First-principles data

2H-SiC [P63mc]
functional: GW (G₀W₀@PBEsol)
calculated band-gap energy: 3.17 eV
measured: band gap = 3.2 eV (2H)

HfTiGe2 [Pmma]
functional: PBEsol
V/N: 16.9 A^3/atom

TiSiC2 [P3m1, #156]
functional: PBE
a-axis length: 3.200 Å
lattice parameter c: 10.65 Å
density: 3.513 g cm⁻³
⟨dNN⟩: 1.947 Å

Ag2PdO2 [Immm, #71], +1.5% [010]/[001] shear strain
functional: PBEsol
energy relative to the unstrained structure: -0.029 meV/atom
τ_shear: -0.021 GPa

hexagonal InGaO3 [P63/mmc, #194]
functional: PBEsol
V/N: 11.6 A^3/atom
measured: volume = 11.42 Å³/atom (diffraction)

rhombohedral BaTiO3 [R3m], at 4 GPa
functional: GLLB-SC
calculated minimum direct band gap: 4.641 eV
measured: BaTiO3 (tetragonal, P4mm) at ambient pressure: smallest direct gap = 3.05 eV (single crystal, 298 K, from k^2 extrapolation, optical absorption edge)

SnSeS, freestanding sheet, biaxial strain ε∥ = +3%
functional: LDA
energy relative to the unstrained structure: 19.31 meV/atom
average in-plane stress (tensile positive): 2.365 N/m

FePd6Au [P4/mmm, #123], +1.5% equibiaxial strain in (110), other strain components zero
functional: PBE
near-Fermi-level density of states (DOS, window half-width ≈ 0.2 eV): 1.002 states/eV per atom
spin polarization near the Fermi level: -34.85 %
max. atomic spin moment ms: 3.320 μB
energy relative to the unstrained structure: 7.542 meV/atom
avg. in-plane stress (+ = tension): 5.082 GPa

La2LuAlO6 [Cm, #8]
functional: SevenNet-l3i5 (machine-learned potential)
lowest optical phonon frequency at Γ (imaginary shown as negative): -113.6 cm^-1

Au4PbSiSb4 [Amm2, #38]
functional: MACE-MPA-0 (machine-learned potential)
remark: without LO-TO splitting
highest Γ-point phonon frequency: 358 cm^-1

Ge2BiSb3Te8 [Pm, #6], biaxial ε∥ = -1%, (001) plane
functional: PBE0@PBE
remark: doubtful: the step to a band edge, which was taken from another method's bands, may not hold here
calculated band-gap energy: 0.98 eV

Al3B3N4As2 [P3m1, #156]
functional: PBE+D3(BJ)
remark: doubtful: the cell may not be fully relaxed
density: 2.700 g cm⁻³
lattice parameter c: 26.79 Å

goethite (HFeO2) [Pnma]
functional: PBE
V/N: 8.8 A^3/atom
measured: volume = 8.55 Å³/atom (298 K, diffraction)

B3 AlP
functional: r2SCAN
calculated minimum direct band gap: 3.941 eV
measured: smallest direct gap = 3.62 eV

NbSiC2 [P3m1, #156], +2% strain along [11-20], no Poisson relaxation
functional: PBEsol
near-Fermi-level density of states (DOS, window half-width ≈ 0.4 eV): 0.243 states/eV per atom
energy relative to the unstrained structure: 4.689 meV/atom
uniaxial tensile stress (negative in compression): 6.584 GPa

filled skutterudite LaFe4P12, biaxial ε∥ = +1%, (001) plane
functional: PBEsol
density: 5.172 g cm⁻³
⟨dNN⟩: 2.275 Å
distance from iron to the closest atom in its first coordination shell: 2.223 Å
largest Fe–ligand distance in the first coordination shell: 2.241 Å
out-of-plane strain ε⊥ for the (001) orientation: -0.455 %
measured: unstrained LaFe4P12 (Im-3): density = 5.08 g/cm³ (X-ray density, X-ray diffraction)

LiLa2FeO6 [R-3, #148], biaxial ε∥ = -1.2%, (0001) plane
functional: CHGNet 0.3.0 (machine-learned potential)
energy relative to the unstrained structure: 1.699 meV/atom
avg. in-plane stress (+ = tension): -2.106 GPa

ordered In0.5Ga0.5S0.5Se0.5, freestanding sheet
functional: PBE+SOC
remark: doubtful
ionization potential (IP): 6.33 eV

NiFe [P-6m2, #187]
functional: PBEsol
magnetic moment per atom: 1.54 μB/atom
measured: Fe0.5Ni0.5 (alloy, Fm-3m): saturation moment per atom = 1.69 μB (experimental value quoted from Swartzendruber et al.)

Sn2AlTaO6 [P4/mmm, #123]
functional: HSE06@PBE
calculated band-gap energy: 2.22 eV

MoNi2Al [Fm-3m]
functional: PBE
V/N: 12.9 A^3/atom

ordered In0.5Ga0.5S, freestanding sheet, cell parameters taken from InGaSe2
functional: HSE06@PBE
calculated band-gap energy: 1.83 eV

TiPtSi [Pnma, #62], biaxial ε∥ = -2%, (010) plane
functional: PET-MAD-S 1.6 (machine-learned potential)
lowest optical phonon frequency at Γ (imaginary shown as negative): 72.34 cm^-1

CoPdGe2 [P21, #4]
functional: PBEsol
near-Fermi-level density of states (DOS, window half-width ≈ 0.2 eV): 0.505 states/eV per atom